Calculated properties

* ThHfO4 (P21/c, monoclinic): r2SCAN total magnetic moment per atom 0.00 μB per atom
* Pd3PtIn4 (Im-3m, cubic): r2SCAN ΔEf -0.55 eV atom⁻¹
* YNiRh2Si2 (Imma): r²SCAN+rVV10, for the best-conducting or the mean polarisation energy of the lowest-lying plasmon mode for the most conducting or the mean polarization 19.07 eV
* germanium disulphide (Pmc21, orthorhombic): r²SCAN+rVV10 with independent particles and HSE06's gap, where absorption reaches 1 per μm (remark: 0.32 eV above the gap) absorption onset (α = 1 μm⁻¹) 2.79 eV
* wurtz-stannite Ag2CdSnS4: r²SCAN+rVV10 volumetric mass density 4.94 g/cm^3, signed distance to the hull of all other phases (positive above) 8 meV per atom, cohesion energy 3.37 eV atom⁻¹ [lab value: Ag2CdSnS4 (orthorhombic, Cmc21): density 4.9521 g/cm³ (X-ray density)]
* Nb2Be2Si (Fdd2): r2SCAN ΔEf -0.50 eV atom⁻¹
* C49 HfSi2 (Cmcm): r2SCAN ρph(300 K) along the most conductive axis 12.11 uOhm cm, electrical resistivity anisotropy ratio (max/min) 3.06, ρph(77 K) from Ziman's formula with r2SCAN 1.77 uOhm cm, temperature coefficient of the phonon-limited resistivity at 300 K in r2SCAN 0.402 % per K, r2SCAN Drude scattering time τ at 300 K 18.5 fs, unscreened plasma frequency ωp from the r²SCAN functional 3.97 eV [lab value: plasma energy 1.5 eV (Drude parameters from optical data collated by Nava et al.)]
* Na4Be4AsP3 (P-6m2), temperature: 300: Boltzmann equation in r²SCAN average lattice thermal conductivity at 300 K from the Boltzmann transport equation with r2SCAN 10.73 W/(m K), smallest principal value of the lattice thermal conductivity tensor at 300 K calculated with the r²SCAN functional 1.77 W/(m K), r2SCAN anisotropy ratio (max/min) of the lattice thermal conductivity κL at 300 K 8.6, mean relative phonon linewidth at 300 K (r2SCAN) 1.1 %, wave-like tunneling fraction of the lattice thermal conductivity at 300 K from the Boltzmann transport equation with r2SCAN 1 %
* Y2BiI2 (P-3m1, trigonal): r²SCAN+rVV10, from the optical spectrum free-carrier plasma frequency ωp 2.95 eV
* CaPt2O4 (P42/mmc): r2SCAN current spin polarization P (majority minus minority) -8 %, lowest intraband plasma frequency over all polarization directions 2.39 eV, largest principal plasma frequency 3.13 eV, ρλ product 18.8 10⁻¹⁶ Ω m², ρλ along the best axis 18.2 10⁻¹⁶ Ω m², worst-axis ρλ product 19.1 10⁻¹⁶ Ω m²
* LiNi2FeO4 (I4/mmm, tetragonal): r²SCANh atomic volume 8.8 A^3/atom
* ScTi2NbB4 (Pmm2, orthorhombic): r2SCAN atomic volume 11.5 A^3/atom
* ThBe2H2 (P-3m1, trigonal): r2SCAN volumetric mass density 7.22 g/cm^3, signed distance to the hull of all other phases (positive above) 128 meV per atom, cohesion energy 3.91 eV atom⁻¹, total density of states (TDOS) at EF 0.32 per eV per atom
* Rb2AgRhI6 (P-3m1, trigonal): PBEsol (remark: without LO-TO splitting) highest-frequency Γ mode without LO–TO splitting 209 cm-1
* BaTiMoO6 (P312, trigonal): the learned potential PET-MAD, at its own relaxed structure and not DFT's V (MLIP-relaxed) 14.74 A^3/atom, energy of formation from structural optimisation using only a machine-learning force field -2.866 eV atom⁻¹, ML-predicted energy above hull at the ML-relaxed geometry 92 meV per atom
* GdReH7 (R3m, rhombohedral), element: H: a learned potential, harmonic, on a structure that the potential relaxed and DFT didn't MLIP-predicted lowest ω_opt(Γ) (< 0 if imaginary) -434 cm-1, maximum phonon frequency at Γ from a machine-learned interatomic potential (no NAC) 2126 cm-1, MLIP-predicted frequency of the softest cell-doubling mode (negative for an unstable mode) -674 cm-1, most negative phonon frequency (MLIP, 0 if no imaginary modes) -674 cm-1, highest phonon frequency from a machine-learned interatomic potential 2126 cm-1